Crystal, Symmetry, Case, Theory, Remark, Result, experiment
Mg2MnVO4, I-4m2, -, r2SCAN+U, -, incompressibility 169 GPa, -
NiTi2N3, C2/m, -, DFT (r2SCAN), -, total magnetic moment per atom 0.0 Bohr magnetons per atom, -
Lu3Co4Tl3, Cmmm, -, DFT (r2SCAN), the magnetic order is undecided, maximum local magnetic moment 1.94 μ_B; saturation magnetization 0.40 T; spin polarization ratio at the Fermi energy (absolute value) 25 %; energy change from FM to the most stable non-FM ordering 0.0 meV per magnetic atom, -
AsTeCl, P63mc, -, hybrid DFT (HSE06), -, theoretical direct gap Eg^dir 1.80 eV, -
Hf(CO3)2, P63/mmc, -, r2SCAN+rVV10, -, total magnetic moment per atom 0.0 Bohr magnetons per atom, -
SiO2, Pnma, -, DFT (r2SCAN), -, ρ 3.96 g/cm^3; energy relative to the most stable decomposition products 215 meV per atom; cohesive energy (E_coh) 6.26 eV/atom, "SiO2 (amorphous, fused quartz): density = 2200 kg/m³ (298 K); SiO2 (α): cohesive energy = 1851 kJ/mol (0 K, from formation enthalpies)"
LiMnCrS3, R3c, -, a test of r2SCAN's magnetic order (no splitting calculated), -, HSE06 mean altermagnetic band splitting 0.000 eV, -
Y4As2Se3, Cc, -, r2SCAN+rVV10, -, enthalpy of formation -2.0 eV/atom, -
GeMoO4, Amm2, -, DFT (r2SCAN), -, ρ 5.60 g/cm^3; energy relative to the most stable decomposition products 169 meV per atom; cohesive energy (E_coh) 5.27 eV/atom, -
CuAl2-type Zr2Ni, -, -, DFT (r2SCAN), -, total magnetic moment per atom 0.0 Bohr magnetons per atom, -
NaLi2TlCd4Co2S8, P-3m1, -, hybrid DFT (HSE06), -, theoretical band gap 2.3 eV, -
Mg3V2O8, Cmce, -, hybrid DFT (HSE06), -, theoretical band gap 5.0 eV, "optical gap = 3.85 eV (fundamental absorption boundary, optical absorption)"
Ba4As2Te, Pnma, -, r2SCAN+rVV10, -, enthalpy of formation -1.6 eV/atom, -
ScZn2Ge2, P63/mmc, spin-paired calculation, DFT (r2SCAN), -, enthalpy of formation -0.3 eV/atom, -
Ni2CuSi2, C2/m, -, DFT (r2SCAN), -, enthalpy of formation -0.4 eV/atom, -
ordered Cd0.5Zn0.5Sb, P21/m, (11-4) facet, DFT (r2SCAN), -, electron work function 4.8 eV, -
SrCaNi2O4, I4/mmm, no spin, DFT (r2SCAN), -, shear modulus 83.4 GPa; Young's modulus 209 GPa, -
PtHg2, P4/mmm, -, DFT (r2SCAN), -, enthalpy of formation -0.1 eV/atom, formation enthalpy = -44.4 kJ/mol (quoted)
Ba2MnSi2O7I, P4bm, -, hybrid DFT (HSE06), -, Young's modulus E from the HSE06 hybrid functional 119 GPa; shear modulus 46.4 GPa; bulk modulus K at the HSE06 level 93 GPa; Poisson ratio ν of the polycrystalline aggregate 0.287, -
Re2Co21B6, Fm-3m, -, DFT (r2SCAN), -, enthalpy of formation -0.1 eV/atom, -
ordered Na0.5Li1.5Bi, P-3m1, -, HSE06 with spin-orbit coupling, -, theoretical band gap 0.0 eV, -
CrVSiO5, C2/c, -, hybrid DFT (HSE06), -, theoretical band gap 3.2 eV, -
MnTiO4, I41md, -, SCAN, -, enthalpy of formation -2.7 eV/atom, -
Pb3SnTe4, P4/mmm, -, G₀W₀@HSE06 with spin-orbit coupling, -, "E_inv (G0W0, negative for inverted bands) -0.01 eV; classification margin from one-shot GW 0.01 eV; persistent inversion energy in the single-shot GW approximation 0.00 eV", -